Simulation summary

We ran MEAM (force field) on Pd$_{3}$Co$_{5}$ (No. 12) (uniaxial [010] strain of -3%) and found that its mean atomic volume is 12.6 Å3/atom.
We ran GGA-PBEsol on CrNb$_{2}$Se$_{4}$ (No. 12) (uniaxial [100] strain of +1%) (remark: doubtful) and found that its DOS near E$_{F}$ (about ±0.2 eV) is 0.861 states/eV per atom, its strain-induced change in total energy is 0.789 meV/atom and its applied uniaxial stress (σ > 0 for tension) is 1.498 GPa.
We ran PBE+D4 on In2Ga2SSe3 (P3m1) (remark: doubtful: the cell isn't fully relaxed) and found that its calculated minimum direct band gap is 0.384 eV.
When YNaF$_{4}$ (No. 166) (uniaxial [0001] strain of +1%) is calculated with GGA-PBE, the mean atomic volume is 14.4 Å3/atom.
In experiments on VN (Fm-3m), the formation enthalpy is -217.2 kJ/mol (298 K). When WC-type VN (P-6m2) is calculated with GGA-PBE (remark: doubtful: it includes the strain energy of another functional's geometry), the ΔE$_{f}$ is -1.10 eV/atom.
We ran GGA-PBEsol on MoTa$_{3}$S$_{6}$ (No. 146) and found that its mean atomic volume is 17.2 Å3/atom.
We ran PET-OMAD-S (machine-learned potential) on stannite-type SnCdCu$_{2}$Te$_{4}$ (-1.2% (001) biaxial strain) and found that its strain-induced change in total energy is 1.319 meV/atom and its mean in-plane normal stress in the tension-positive convention is -0.603 GPa.
We ran SevenNet-l3i5 (machine-learned potential) on GaCuZn$_{4}$O$_{6}$ (No. 10) and found that its lowest zone-centre optic mode frequency (negative when imaginary) is -123.8 cm-1.
We ran PET-OMAD-S (machine-learned potential) on HfSiC$_{2}$ (No. 160) and found that its mean atomic volume is 13.0 Å3/atom.
We ran GGA-PBEsol on Na2TaNbO6 (R3) (+2% biaxial strain in the (0001) plane) and found that its strain-induced change in total energy is 6.790 meV/atom and its mean in-plane normal stress in the tension-positive convention is 4.706 GPa.
When a two-dimensional crystal of Bi$_{2}$Sb$_{4}$Se$_{3}$Te$_{6}$ (isotropic in-plane strain of +1%) is calculated with HSE06 hybrid DFT, the calculated band-gap energy is 0.98 eV.
When NiCo$_{2}$Fe$_{3}$ (No. 65) (-0.75% (010) biaxial strain) is calculated with EAM (force field) (remark: doubtful: it relaxed to a cell whose proportions differ from the given one's by over 8%), the strain-induced change in total energy is 1.335 meV/atom and the mean in-plane normal stress in the tension-positive convention is -2.546 GPa.
We ran PBE+U on Re$_{2}$AuNaO$_{8}$ (No. 82) and found that its conduction-band effective mass is 0.74 m_e.
When CoCdLiF$_{6}$ (No. 163) (in the ferromagnetic phase) is calculated with LDA+U, the maximum local spin moment is 3.208 μB.
When NiCoRu$_{2}$Si$_{8}$ (No. 8) (uniaxial [001] strain of -1%) is calculated with r2SCAN meta-GGA, the DOS near E$_{F}$ (about ±0.4 eV) is 0.264 states/eV per atom, the strain-induced change in total energy is 0.800 meV/atom and the applied uniaxial stress (σ > 0 for tension) is -1.907 GPa.
We ran r2SCAN meta-GGA on Pd$_{5}$PtMn$_{2}$ (No. 123) and found that its theoretical density is 11.65 g cm⁻³, its average nearest-neighbor distance is 2.762 Å, its unit-cell parameter a is 3.908 Å, its c-axis lattice parameter is 7.807 Å and its mean Pd-site bond distance (CN = 12) is 2.763 Å.
When Al$_{2}$Ga$_{3}$InN$_{6}$ (No. 156) is calculated with r2SCAN meta-GGA (remark: doubtful: it includes the strain energy of another functional's geometry), the ΔE$_{f}$ is -0.78 eV/atom.
When HfNiSi (F-43m) (-3% biaxial strain in the (001) plane) is calculated with GGA-PBEsol, the lowest zone-centre optic mode frequency (negative when imaginary) is 249.0 cm-1.
When Zr$_{3}$Hf$_{2}$O$_{10}$ (No. 139) (+3% biaxial (001) strain at constant perpendicular cell length) is calculated with GGA-PBE, the conduction-band effective mass is 0.91 m_e.
In experiments on Mo (Im-3m), the volume is 15.57 Å³/atom (diffraction). When fcc Mo is calculated with GGA-PBEsol, the mean atomic volume is 15.5 Å3/atom.
In the lab, unstrained NaF (Fm-3m) shows a bulk modulus of 48.3 GPa (298 K, ultrasonic pulse superposition). We ran GGA-PBEsol on NaF (Fm-3m) (on the lattice of AgF) and found that its incompressibility is 22 GPa.
When a two-dimensional crystal of SnTiSe$_{4}$ (cell parameters taken from HfSnSe$_{4}$) is calculated with DFT-LDA, the average nearest-neighbor distance is 2.581 Å, the geometric thickness (center to center of the outermost atoms) is 3.047 Å and the mean Ti-site bond distance (CN = 6) is 2.560 Å.
When Ga (Cmce) is calculated with GGA-PBEsol, the lowest zone-centre optic mode frequency (negative when imaginary) is 74.11 cm-1.
We ran GGA-PBEsol on Pb$_{6}$S$_{5}$Se (No. 164) and found that its calculated minimum direct band gap is 0.197 eV.
When Sr$_{4}$Te$_{3}$Se (No. 221) (cell parameters taken from Ca$_{4}$Te$_{3}$Se) is calculated with GGA-PBEsol, the Poisson's ratio (Voigt–Reuss–Hill average) is 0.305, the longitudinal wave speed c$_{L}$ in a polycrystal is 4.375 km s⁻¹, the transverse elastic wave velocity in the polycrystal is 2.316 km s⁻¹ and the Debye temperature Θ$_{D}$ from the average sound velocity is 248.4 K.
When WMg$_{6}$TeO$_{12}$ (No. 148) is calculated with SevenNet-l3i5 (machine-learned potential), the mean atomic volume is 11.4 Å3/atom.
When Ru$_{3}$ZrC (No. 221) is calculated with PET-OMat-S (machine-learned potential), the longitudinal wave speed c$_{L}$ in a polycrystal is 6.876 km s⁻¹, the transverse elastic wave velocity in the polycrystal is 4.064 km s⁻¹ and the Debye temperature Θ$_{D}$ from the average sound velocity is 560.4 K.
We ran GGA-PBEsol on Cu$_{2}$NiAg (No. 166) and found that its theoretical density is 9.716 g cm⁻³, its average nearest-neighbor distance is 2.505 Å, its unit-cell parameter a is 2.625 Å, its c-axis lattice parameter is 25.23 Å and its mean Ag-site bond distance (CN = 12) is 2.673 Å.
We ran AM05 on Al$_{5}$P$_{3}$As$_{2}$ (No. 119) and found that its mean atomic volume is 21.5 Å3/atom.
When MgEu$_{2}$O$_{3}$ (No. 71) (-2.4% (010) biaxial strain) is calculated with MACE-MPA-0 (machine-learned potential), the mean atomic volume is 13.8 Å3/atom.
We ran SCAN on Mg$_{3}$W$_{2}$ (No. 69) (remark: doubtful: it includes the strain energy of another functional's geometry) and found that its ΔE$_{f}$ is 0.43 eV/atom.
When a two-dimensional crystal of NiO is calculated with GGA-PBEsol, the net spin moment is 0.47 μB/atom.